Simulation summary

We ran mBJ+SOC on MgPb2TeO6 [Fm-3m] (+1.5% biaxial strain in the (001) plane) and found that its average electron effective mass is 0.42 mₑ. We ran SevenNet-l3i5 (machine-learned potential) on Sr2ZrTiO6 [Pmm2] and found that its atomic volume is 13.8 Å3/atom. We ran DFT-LDA on orthorhombic Al3B3N5As [Amm2] and found that its atomic volume is 11.3 Å3/atom. When tetragonal BaPbTiSnO6 [P42/mmc] is calculated with TPSS (remark: doubtful: it includes the strain energy of another functional's geometry), the configurational energy (F-43m ordering taken as zero) is 1.155 meV atom⁻¹. When hexagonal Ca2Ge [P63/mmc] (at 2 GPa) is calculated with DFT (PBEsol), the atomic volume is 24.6 Å3/atom. In the lab, Ca2Ge (P63mc) at ambient pressure shows a volume of 31.39 Å³/atom (diffraction). When tetragonal Y3Si6N11 [P4bm] (under biaxial strain of -0.5% in the (001) plane) is calculated with DFT (PBEsol), the E_strain is 0.739 meV atom⁻¹ and the mean in-plane stress σ∥ (positive = tensile) is -1.860 GPa. When monoclinic TiTaSiGe [Cm] is calculated with DFT (PBE), the lattice constant a is 8.943 Å, the unit-cell parameter b is 3.555 Å, the lattice parameter c is 4.711 Å, the crystallographic density Dx is 8.526 g cm⁻³, the avg. NN distance rNN is 2.593 Å and the conventional unit cell angle β is 121.0 deg. When SnSi7C8 [P3m1] (-1% uniaxial strain along [0001]) is calculated with GFN1-xTB (tight binding), the atomic volume is 11.4 Å3/atom.